Simulation summary

Crystal  Space group  System  Functional  V/N [Å³ per atom]  observed
orthorhombic ScHf$_{3}$N$_{4}$  Cmmm  -  HSE  11.5  -
Ag₂AuTlTiTe₄  P4̄2m  -  GGA-PBEsol  31.8  -
SnPS3  R-3  -3% uniaxial strain along [11-20]  rVV10  24.6  unstrained SnPS3 (P21/c): volume = 22.66 Å³/atom (diffraction)
ScSbO4  P2/c  -  r²SCAN  11.7  -